C15 TaV2 (Fd-3m), +0.8% biaxial strain in the (111) plane / DFT-r2SCAN / lowest optical-branch frequency at the BZ center (negative for an imaginary mode) 151.6 1/cm
LaCo2B2 (Fddd) / HSE12s / calculated band gap 0.00 eV [lab value: LaCo2B2 (I4/mmm): band gap 0 eV (metallic, no gap)]
MgSiN2 (R-3m) / vdW-DF2 / density of states N(E) averaged over approximately EF ± 0.2 eV 0.061 states/eV per atom
SrAgCuSi2 (F222) / HSE12s / density of states N(E) averaged over approximately EF ± 0.4 eV 0.271 states/eV per atom
GeSbS3 (R-3) / SevenNet-l3i5+D3(BJ) (machine-learned potential) / single-crystal elastic constant C44 12.21 GPa / polycrystalline Poisson's ratio ν (Hill average) 0.323
BaHfP2O8 (P-3m1) / DFT-HSE06 / volume per atom 15.2 A^3/atom
LaZn2GaAl (Imm2) / DFT-PBEsol / density of states N(E) averaged over approximately EF ± 0.2 eV 0.288 states/eV per atom / polycrystalline shear modulus in the Voigt-Reuss-Hill approximation 51.67 GPa / Young's modulus E in the Hill approximation 128.2 GPa / orientationally averaged unscreened plasma frequency 4.393 eV / ρ × λ (directional average) 18.08 10⁻¹⁶ Ω m² / polycrystalline Poisson's ratio ν (Hill average) 0.241
ScInN2 (P4mm) / PET-OMat-S (machine-learned potential) / single-crystal elastic constant C44 123.0 GPa / polycrystalline Poisson's ratio ν (Hill average) 0.244 / longitudinal wave velocity of the polycrystalline aggregate 7.136 km/s / isotropic aggregate VS 4.151 km/s / Debye temperature derived from elastic moduli 593.8 K
ZrSnSe2Te2 (P3m1) / rSCAN / density of states N(E) averaged over approximately EF ± 0.2 eV 0.148 states/eV per atom
LaTi2Pd2 (Fmmm) / DFT-HSE06 / density of states N(E) averaged over approximately EF ± 0.4 eV 0.697 states/eV per atom
fluorite-type PtSn2 (Fm-3m), -1% biaxial strain in the (111) plane / DFT-HSE06 / density of states N(E) averaged over approximately EF ± 0.2 eV 0.273 states/eV per atom / average vF 10.39 10⁵ m/s / E(ε) − E(0) 2.156 meV/atom / direction-averaged in-plane stress σip (positive for tension) -1.438 GPa
IrPtAl2 (Pmmm) / DFT-r2SCAN / density of states N(E) averaged over approximately EF ± 0.2 eV 0.238 states/eV per atom / average vF 9.297 10⁵ m/s / orientationally averaged unscreened plasma frequency 6.747 eV / ρ × λ (directional average) 11.51 10⁻¹⁶ Ω m²
ordered GaTe0.75Se0.25 (Pm) / rVV10 / volume per atom 30.2 A^3/atom
Ta2TiC3 (I4/mmm) / DFT-r2SCAN (remark: without LO-TO splitting) / highest phonon wavenumber at q = 0 (without LO–TO splitting) 707 1/cm
Rh3In (I4/mmm) / vdW-DF3-opt2 / density of states N(E) averaged over approximately EF ± 0.2 eV 1.068 states/eV per atom / average vF 1.922 10⁵ m/s
CuAuC8N6 (Cm) / PBEsol+D3 (remark: doubtful: it includes the strain energy of another functional's geometry) / CuC4N3–AuC4N3 mixing energy (Ima2 endmembers as reference) 14.04 meV/atom